cubic Ag3AsO4 (silver orthoarsenate) in P-43n | hybrid DFT (HSE06) | computed smallest direct gap: 1.38 eV; vs measured: band gap = 1.55 eV (powder, diffuse reflectance)
Mg4ZnO5 in C2/m | hybrid DFT (HSE06) | computed smallest direct gap: 5.80 eV
rhombohedral Ca2Sn3O8 in R-3m | hybrid DFT (HSE06) | computed smallest direct gap: 4.38 eV
orthorhombic Gd2TiO5 in Pnma | hybrid DFT (HSE06) | computed smallest direct gap: 5.32 eV | volumetric mass density: 6.61 g/cm^3 | ΔE vs. competing phases: -42 meV atom⁻¹
tetragonal Ag2MgSiSe4 in I-42m | r2SCAN+rVV10 | computed smallest direct gap: 1.27 eV
orthorhombic Sr3Fe2O5 in Immm | hybrid DFT (HSE06) | computed smallest direct gap: 2.31 eV
cubic Cs2SCl6 in Fm-3m | hybrid DFT (HSE06) | computed smallest direct gap: 3.14 eV
Y2I3 in C2/m | hybrid DFT (HSE06) | computed smallest direct gap: 1.06 eV | computed SOC-corrected band gap: 0.88 eV
orthorhombic AgSbTe in Pnma | r2SCANh | computed smallest direct gap: 0.21 eV | volumetric mass density: 5.95 g/cm^3 | ΔE vs. competing phases: 15 meV atom⁻¹
monoclinic ordered MgGe0.5Si0.5N2 in Pc | hybrid DFT (HSE06) | computed smallest direct gap: 5.11 eV | volumetric mass density: 3.83 g/cm^3 | ΔE vs. competing phases: 3 meV atom⁻¹
pyrochlore Lu2Zr2O7 in Fd-3m | hybrid DFT (HSE06) | computed smallest direct gap: 4.08 eV | computed SOC-corrected band gap: 4.00 eV | volumetric mass density: 7.62 g/cm^3 | ΔE vs. competing phases: 95 meV atom⁻¹
monoclinic TmMoO4F in P2_1/c | hybrid DFT (HSE06) (remark: 4f levels left out) | computed smallest direct gap: 5.51 eV
orthorhombic antimony(III) selenide | hybrid DFT (HSE06) | computed smallest direct gap: 1.43 eV; vs measured: smallest direct gap = 1.17 eV (orthorhombic, 298 K)
tetragonal Sr2RhTaO6 in I4/m | r2SCANh | computed smallest direct gap: 2.61 eV | computed SOC-corrected band gap: 2.56 eV | volumetric mass density: 7.42 g/cm^3 | ΔE vs. competing phases: -38 meV atom⁻¹
orthorhombic TbFeO3 (terbium orthoferrite) in Pnma | r2SCAN+U+rVV10 (remark: 4f levels left out) | computed smallest direct gap: 2.67 eV
tetragonal spinel lithium zinc niobate | hybrid DFT (HSE06) | computed smallest direct gap: 4.75 eV
monoclinic Mg6Se5S in C2/m | hybrid DFT (HSE06) | computed smallest direct gap: 2.91 eV
tetragonal BiCdO2Br in I4mm | hybrid DFT (HSE06) | computed smallest direct gap: 2.91 eV
geikielite (magnesium metatitanate) in R-3 | hybrid DFT (HSE06) | computed smallest direct gap: 5.39 eV | volumetric mass density: 3.92 g/cm^3 | ΔE vs. competing phases: -9 meV atom⁻¹; vs measured: band gap = 3.7 eV (geikielite), density = 3.895 g/cm³ (geikielite)
Cu2HgSiSe2S2 in C2 | hybrid DFT (HSE06) | computed smallest direct gap: 1.23 eV
orthorhombic NaTbZnSe3 in Cmcm | hybrid DFT (HSE06) (remark: 4f levels left out) | computed smallest direct gap: 2.93 eV | computed SOC-corrected band gap: 2.76 eV
Ag2CrO4 in Pnma | hybrid DFT (HSE06) | computed smallest direct gap: 2.97 eV | volumetric mass density: 5.44 g/cm^3 | ΔE vs. competing phases: 16 meV atom⁻¹; vs measured: density = 5.625 g/cm³ (298 K)
cubic Cs2TaI6 in Fm-3m | hybrid DFT (HSE06) | computed smallest direct gap: 1.26 eV
monoclinic Cs3Bi7Se12 in Cm | r2SCAN+rVV10 | computed smallest direct gap: 0.91 eV
orthorhombic NaAlP2S6 in Fdd2 | hybrid DFT (HSE06) | computed smallest direct gap: 3.77 eV
orthorhombic MgSnAsP in I2_12_12_1 | HSEsol | computed smallest direct gap: 1.71 eV | computed SOC-corrected band gap: 1.66 eV | volumetric mass density: 4.02 g/cm^3 | ΔE vs. competing phases: 10 meV atom⁻¹
Cs3NbCl8 in P63mc | hybrid DFT (HSE06) | computed smallest direct gap: 1.91 eV | computed SOC-corrected band gap: 1.87 eV
scheelite-type AgTcO4 in I41/a | hybrid DFT (HSE06) | computed smallest direct gap: 2.93 eV
rhombohedral RbBiTe2 in R-3m | hybrid DFT (HSE06) | computed smallest direct gap: 1.85 eV
rhombohedral PbBi2Se4 in R-3m | hybrid DFT (HSE06) | computed smallest direct gap: 0.90 eV | computed SOC-corrected band gap: 0.21 eV; vs measured: band gap = 0.32 eV
tetragonal ordered Hg0.4Cd0.4Zn0.2Se in I-4m2 | HSEsol | computed smallest direct gap: 0.70 eV | volumetric mass density: 6.70 g/cm^3 | ΔE vs. competing phases: 11 meV atom⁻¹
M-terbium orthotantalate | hybrid DFT (HSE06) (remark: 4f levels left out) | computed smallest direct gap: 5.91 eV; vs measured: band gap = 4.0 eV (optical transmittance)